According to r²SCAN, the 119Sn Mössbauer spectrum of HfRh4Zn2Sn in P4/mmm has an isomer shift at Sn nuclei (CaSnO<sub>3</sub> or SnO<sub>2</sub> standard) of 1.26 mm/s, a nuclear quadrupole splitting of Sn of 0.18 mm/s, a V<sub>zz</sub> at the Sn nucleus of -2.22 ×10²¹ V/m² and a (V<sub>xx</sub> − V<sub>yy</sub>)/V<sub>zz</sub> at the Sn site of 0.00.

According to r²SCAN, Li<sub>4</sub>Pt<sub>2</sub>CdZn in P-4m2, no. 115 has a g(E<sub>F</sub>) of 0.26 per eV per atom.

At the r²SCAN level, K<sub>4</sub>TlPu<sub>3</sub>O<sub>12</sub> in Fmmm, no. 69 shows a net magnetization of 0.00 μB per atom.

At the r²SCAN+rVV10 level, CsCrP<sub>2</sub>O<sub>2</sub>Se<sub>4</sub>S in C2, no. 5 shows a convex hull distance ΔE<sub>hull</sub> of 377 meV atom⁻¹, a cohesive energy of 3.60 eV/atom and a ρ<sub>calc</sub> of 3.92 g/cm^3.

According to r²SCAN, EuNi5P3 in Cmcm has a V<sub>zz</sub> at the Eu nucleus of 2.40 ×10²¹ V/m², a (V<sub>xx</sub> − V<sub>yy</sub>)/V<sub>zz</sub> at the Eu site of 0.03, an unsigned quadrupole coupling constant (QCC) of Eu of 52.3 MHz and a highest nuclear quadrupole resonance frequency of europium of 15.7 MHz.

According to r²SCAN, the 237Np Mössbauer spectrum of CdAlNpO<sub>6</sub> in P-31c, no. 163 has a Np isomer shift δ (vs. NpAl<sub>2</sub>) of -80 mm/s, a nuclear quadrupole coupling constant of neptunium of 64.57 mm/s, a V<sub>zz</sub> at the Np nucleus of 33.0 ×10²¹ V/m² and a (V<sub>xx</sub> − V<sub>yy</sub>)/V<sub>zz</sub> at the Np site of 0.00.

According to r²SCAN, Ca<sub>3</sub>Al<sub>2</sub> in C2/c, no. 15 has a bulk resistivity times mean free path along the axis where the product is largest of 30.6 ×10⁻¹⁶ Ω m².

At the r²SCAN level, CaNiIn<sub>4</sub> in Cmcm, no. 63 shows an enthalpy of formation of -0.38 eV/atom.

At the r²SCAN level, La2PtP2 in P63/mmc (remark: metallic, and in good metals electrons carry most of the heat) shows a ratio of bulk to shear moduli (K/G) of 2.26, a longitudinal elastic wave velocity (v<sub>l</sub>) of 4.64 km s⁻¹, a transverse wave speed c<sub>T</sub> of 2.45 km s⁻¹, an average acoustic velocity of 2.74 km s⁻¹, a Debye temperature of 283 K and a κ<sub>ph</sub>,min of 0.64 W/mK.

At the r²SCAN+rVV10 level, C<sub>21</sub>H<sub>16</sub>N<sub>2</sub> in P-1, no. 2 shows an enthalpy of formation of 0.04 eV/atom.

According to r²SCAN+U, K2UO2(C2O4)(SO4)·3H2O in P-1 has a hole effective mass at 6° from the a axis of 5.1 m₀ and an effective hole mass at 6 degrees from the direction perpendicular to the a–c plane of 38 m₀.

According to r²SCAN, Mo<sub>4</sub>ZnGeC<sub>2</sub> in P-6m2, no. 187 has an unsigned quadrupole coupling constant (QCC) of Ge of 65.2 MHz, a highest nuclear quadrupole resonance frequency of germanium of 10.9 MHz, a V<sub>zz</sub> at the C nucleus of 0.21 ×10²¹ V/m² and a (V<sub>xx</sub> − V<sub>yy</sub>)/V<sub>zz</sub> at the C site of 0.00.

According to r²SCAN+rVV10, (NH<sub>4</sub>)<sub>2</sub>MoS<sub>4</sub> in Pnma, no. 62 has a V<sub>zz</sub> at the Mo nucleus of -0.72 ×10²¹ V/m², a (V<sub>xx</sub> − V<sub>yy</sub>)/V<sub>zz</sub> at the Mo site of 0.05, an unsigned quadrupole coupling constant (QCC) of Mo of 0.384 MHz and a highest nuclear quadrupole resonance frequency of molybdenum of 0.115 MHz.

At the r²SCAN level, Ag<sub>4</sub>MnGe<sub>2</sub>S<sub>7</sub> in Cc, no. 9 shows a stiffness matrix element C<sub>46</sub> of 0.5 GPa.

According to r²SCAN, LiURuO<sub>6</sub> in P-31c, no. 163 has an electron effective mass m* of 5.70 m₀.

At the r²SCAN level, Ta<sub>2</sub>PdPt in Cmmm, no. 65 shows a lightness in the CIE L*a*b* color space of 82, a color coordinate a* of -1, a b* coordinate in CIELAB colour space of 8 and a CIELAB chroma of 8.

According to r²SCAN+rVV10, Mn<sub>4</sub>SnTe<sub>8</sub> in R-3m, no. 166 has a V<sub>zz</sub> at the Sn nucleus of -2.81 ×10²¹ V/m² and a (V<sub>xx</sub> − V<sub>yy</sub>)/V<sub>zz</sub> at the Sn site of 0.00.

According to r²SCAN, Y<sub>2</sub>Al<sub>2</sub>Sn in P4/mbm, no. 127 has a density of states at the Fermi energy including spin-orbit interaction of 0.32 per eV per atom.

At the r²SCAN level, EuMnNH<sub>2</sub> in P4/mmm, no. 123 shows an ε<sub>2</sub>^inter(0.5 eV) of 44, an ε<sub>2</sub>^inter(0.75 eV) of 18, an ε<sub>2</sub>^inter(1 eV) of 14, an ε<sub>2</sub>^inter(1.25 eV) of 11, an ε<sub>2</sub>^inter(1.5 eV) of 9.7 and an ε<sub>2</sub>^inter(2 eV) of 8.1.

According to r²SCAN+rVV10, CsCeCuS<sub>3</sub> in Cmcm, no. 63 has a hole mass along the a-axis of 1.2 m₀, a hole effective mass along [010] of 2.6 m₀ and a c-axis hole mass m<sub>h</sub>,c of 3.8 m₀.

At the r²SCAN level, NbZnAl in Imma, no. 74 shows a mean Bader charge on niobium atoms of 0.48 e, a mean Bader charge on zinc atoms of -1.11 e and a mean Bader charge on aluminum atoms of 0.63 e.

According to r²SCAN, CaCu<sub>4</sub>Al in Cmmm, no. 65 has a ħω_p (intraband, unscreened) of 6.87 eV, a lowest of the three principal unscreened plasma energies of 5.59 eV, a lowest-energy plasmon of 12.04 eV, a plasmonic quality factor −ε<sub>1</sub>/ε<sub>2</sub> at 633 nm of 1.9, a solar-weighted absorptance of an optically thick sample of 23 % and a T<sub>vis</sub> of a 10 nm film of 46 %.

At the HSE level, anatase TiO<sub>2</sub> shows a computed VBM–CBM gap of 3.64 eV. Experimentally, it has a band gap of 3.2 eV (anatase).

According to r²SCAN, Rh<sub>2</sub>GeSb in Pmc2<sub>1</sub>, no. 26 has a mean Bader charge on rhodium atoms of -0.46 e, a mean Bader charge on germanium atoms of 0.39 e and a mean Bader charge on antimony atoms of 0.54 e.